Calculated properties

MgRuIn in Amm2, #38 was studied in r²SCAN, where its lattice constant a equals 4.415 Å, its b equals 3.360 Å, its unit-cell parameter c equals 13.77 Å, its crystallographic density Dx equals 7.810 g/cc, its mean NN distance equals 2.768 Å and its shortest In nearest-neighbour distance equals 2.783 Å.
Within r²SCAN, VTl2F4 in I4/mmm (-3% biaxial strain in the (110) plane) is found to have a lattice constant a of 4.149 Å, a unit-cell parameter c of 13.53 Å, a crystallographic density Dx of 7.651 g/cc, a mean NN distance of 2.236 Å, a shortest V nearest-neighbour distance of 2.054 Å and a d_max from V to its first coordination shell of 2.075 Å.
Within PBEsol, FePd2Se2 in Ibam, #72 (-0.8% uniaxial strain parallel to [010]) is found to have a lattice constant a of 5.874 Å, a b of 10.35 Å, a unit-cell parameter c of 5.017 Å, a crystallographic density Dx of 9.293 g/cc, a mean NN distance of 2.362 Å and a shortest Fe nearest-neighbour distance of 2.287 Å. When FePd2Se2 (Ibam) is measured, a = 5.96, b = 10.576, c = 5.078 Å (single crystal, 295 K, single-crystal X-ray diffraction, on the paper's own axes).
Within r²SCAN, Au4In3Sn3Sb2 in R3m (+1% biaxial strain in the (0001) plane) is found to have a lattice constant a of 4.699 Å, a unit-cell parameter c of 47.34 Å, a crystallographic density Dx of 9.531 g/cc, a mean NN distance of 2.869 Å, a shortest In nearest-neighbour distance of 2.810 Å and a d_max from In to its first coordination shell of 3.409 Å.
Nb2Co3Cu in R-3m, #166 was studied in r²SCAN, where its lattice constant a equals 4.794 Å, its unit-cell parameter c equals 11.46 Å, its crystallographic density Dx equals 9.311 g/cc and its mean NN distance equals 2.488 Å.
Within r²SCAN, Pb6CdSTe6 in R3m, #160 is found to have a lattice constant a of 4.519 Å, a unit-cell parameter c of 77.37 Å, a crystallographic density Dx of 7.840 g/cc and a mean NN distance of 3.166 Å.
HfZr6In in Amm2, #38 (-1.6% uniaxial strain parallel to [001]) was studied in r²SCAN, where its lattice constant a equals 9.026 Å, its b equals 6.402 Å, its unit-cell parameter c equals 18.89 Å, its crystallographic density Dx equals 7.674 g/cc, its mean NN distance equals 3.122 Å and its shortest Zr nearest-neighbour distance equals 3.064 Å.
Hg5SeTe4 in I-4m2, #119 was studied in r²SCAN, where its lattice constant a equals 4.611 Å, its unit-cell parameter c equals 32.31 Å, its crystallographic density Dx equals 7.697 g/cc, its mean NN distance equals 2.804 Å, its shortest Se nearest-neighbour distance equals 2.724 Å and its d_max from Se to its first coordination shell equals 2.724 Å.
Na4CdAs2 in R-3m, #166 ((0001) in-plane biaxial strain of +2.4%) was studied in HSE06, where its lattice constant a equals 5.259 Å, its unit-cell parameter c equals 26.18 Å, its crystallographic density Dx equals 2.813 g/cc, its mean NN distance equals 2.793 Å, its shortest As nearest-neighbour distance equals 2.490 Å and its d_max from As to its first coordination shell equals 2.490 Å.
Within r²SCAN, ZrPd2NiSi4 in Pm (+0.75% biaxial strain in the (100) plane) is found to have a lattice constant a of 5.597 Å, a b of 3.734 Å, a unit-cell parameter c of 5.847 Å, a crystallographic density Dx of 6.593 g/cc, a mean NN distance of 2.403 Å and a shortest Zr nearest-neighbour distance of 2.670 Å.
Within HSE06, K4CdCl6 in R-3c (+1.5% biaxial strain in the (0001) plane) is found to have a lattice constant a of 12.43 Å, a unit-cell parameter c of 14.91 Å, a crystallographic density Dx of 2.405 g/cc, a mean NN distance of 2.865 Å, a shortest Cd nearest-neighbour distance of 2.661 Å and a d_max from Cd to its first coordination shell of 2.661 Å. When unstrained K4CdCl6 (K4CdCl6 type, R-3c) is measured, a = 12.105, c = 14.909 Å. When unstrained K4CdCl6 (R-3c) is measured, the density is 2.655 g/cm³ (single crystal, 293 K, flotation).
Within r²SCAN, Ti2GaC MAX phase in P63/mmc (+2.4% uniaxial strain along [0001]) is found to have a lattice constant a of 3.059 Å, a unit-cell parameter c of 13.68 Å, a crystallographic density Dx of 5.314 g/cc, a mean NN distance of 2.302 Å, a shortest Ga nearest-neighbour distance of 2.872 Å and a d_max from Ga to its first coordination shell of 3.059 Å. Experimentally, unstrained Ti2GaC (MAX phase, P63/mmc) has a = 3.07, c = 13.52 Å.
Within r2SCAN+D3(BJ), C6H4Br2O2Se in Pc, #7 (1.5 GPa) is found to have a lattice constant a of 3.827 Å, a b of 10.82 Å, a unit-cell parameter c of 9.535 Å, a crystallographic density Dx of 3.060 g/cc, a mean NN distance of 1.349 Å and a shortest O nearest-neighbour distance of 1.351 Å. As measured, C6H4Br2O2Se (Pc) has a = 4.015, b = 11.236 Å (120 K, X-ray diffraction, on the paper's own axes).
SrMg5Sn2O in Cm, #8 was studied in PBEsol, where its lattice constant a equals 11.46 Å, its b equals 6.408 Å, its unit-cell parameter c equals 5.207 Å, its crystallographic density Dx equals 4.021 g/cc, its mean NN distance equals 2.414 Å and its cell angle beta (conventional cell) equals 92.16 °.
Within r²SCAN, Ta2W5 in C2/m, #12 ((001) in-plane biaxial strain of +2%) is found to have a lattice constant a of 9.817 Å, a b of 4.619 Å, a unit-cell parameter c of 5.227 Å, a crystallographic density Dx of 18.05 g/cc, a mean NN distance of 2.750 Å and a shortest Ta nearest-neighbour distance of 2.777 Å.
NbAu2 in P6/mmm, #191 ((11-20) in-plane biaxial strain of -3%) was studied in r²SCAN, where its lattice constant a equals 4.585 Å, its unit-cell parameter c equals 2.665 Å, its crystallographic density Dx equals 16.23 g/cc, its mean NN distance equals 2.658 Å, its shortest Au nearest-neighbour distance equals 2.654 Å and its d_max from Au to its first coordination shell equals 3.038 Å. In experiments on unstrained NbAu2 (P6/mmm), a = 4.63, c = 2.73 Å (diffraction).